Computed values

SevenNet-0+D3(BJ) (machine-learned potential) predicts that AlB₅N₅As (P1) has an atomic volume of 12.0 Å³ per atom.
DFT (PBEsol) predicts that SnGeO₄ (P2₁/c) has an atomic volume of 10.7 Å³ per atom.
DFT (PBEsol) predicts that Ga₂AlN₃ (P3m1) has an atomic volume of 11.1 Å³ per atom.
PET-OMat-S (machine-learned potential) gives WMoGe2Si2 (Amm2) an atomic volume of 14.5 Å³ per atom.
DFT (PBEsol) gives Pt₆GeGa₂ (P6̄) an atomic volume of 15.2 Å³ per atom.
DFT (PBE) gives nickel disilicide (NiSi₂) (Fm3̄m) an atomic volume of 13.5 Å³ per atom. Experiment gives it a volume of 13.17 Å³/atom (diffraction).
DFT-LDA gives CdZnTe₂ (P4̄m2) an atomic volume of 30.0 Å³ per atom.
DFT-LDA gives Zn₂PBr (P3m1) an atomic volume of 22.2 Å³ per atom.
DFT (PBE) predicts that PtLiAgH2 (C2/c) has an atomic volume of 11.3 Å³ per atom.
DFT (PBEsol) gives Bi₂Li (Cmcm) an atomic volume of 26.7 Å³ per atom.
PET-OMat-S (machine-learned potential) predicts that SnSi₂ (I4̄m2) has an atomic volume of 25.1 Å³ per atom.
MACE-MPA-0 (machine-learned potential) gives TaSn2GeO8 (I-42m) an atomic volume of 11.4 Å³ per atom.